Q: What does r2SCAN+U give for CoAlF5 (C2/m)?
A: The volume is 11.6 Å³ per atom.

Task: estimate the r²SCAN result for LiBaAgS₂ (Cmme).
Answer: volume 22.6 Å³ per atom

Task: estimate the r²SCAN result for HT-TiPtGe (Pnma).
Answer: volume 15.6 Å³ per atom

Task: estimate the r²SCAN result for MgAl2O4 (Imma).
Answer: volume 9.3 Å³ per atom
When MgAl2O4 (Fd-3m) is measured, the volume is 9.42 Å³/atom (diffraction).

Task: estimate the r2SCAN+rVV10 result for Tl₂BeSnSe₄ (I4̄).
Answer: volume 27.3 Å³ per atom

Task: estimate the r²SCAN result for BaMg₆In₆ (Immm).
Answer: volume 25.1 Å³ per atom

Q: What does r²SCAN give for Zr2Ni3Si (P63/mmc)?
A: The volume is 14.0 Å³ per atom.

Task: estimate the r2SCAN+U result for CaMnFeF₆ (P4₂nm).
Answer: volume 13.7 Å³ per atom